Simulation summary

1. α-cristobalite GeO<sub>2</sub>(001), 7.3 Å film: DFT (PBEsol) computed VBM–CBM gap 2.11 eV; vs observed: bulk GeO2 (rutile, P42/mnm): band gap = 4.6 eV (single crystal, spectroscopic ellipsometry)
2. 1T-HfS<sub>2</sub> (space group P-3m1), 2D sheet, 3 layers: HSE06@PBE computed VBM–CBM gap 2.01 eV; vs observed: bulk HfS2 (1T octahedral layered, P-3m1): band gap = 1.96 eV
3. TiSTe (space group P3m1), 2D sheet, 4 layers: DFT (PBEsol) computed VBM–CBM gap 0.00 eV
4. Ge<sub>3</sub>C(11-20) (space group P3m1), 5.5 Å film: DFT (PBE) computed VBM–CBM gap 0.00 eV
5. calcite-type CdCO<sub>3</sub>: DFT (PBEsol) computed VBM–CBM gap 2.76 eV
6. Sb<sub>3</sub>As (space group R3m): HSE06 hybrid DFT computed VBM–CBM gap 0.00 eV
7. SiC (space group R-3m), (11-20) surface, 6.1 Å film: DFT-LDA computed VBM–CBM gap 0.00 eV; vs observed: bulk SiC (2H, P63mc): band gap = 3.2 eV
8. wurtzite AlN (space group P63mc), (10-10) surface, 10.9 Å film: HSE06@PBE computed VBM–CBM gap 3.86 eV; vs observed: bulk AlN (wurtzite, P63mc): band gap = 6.2 eV (300 K, direct)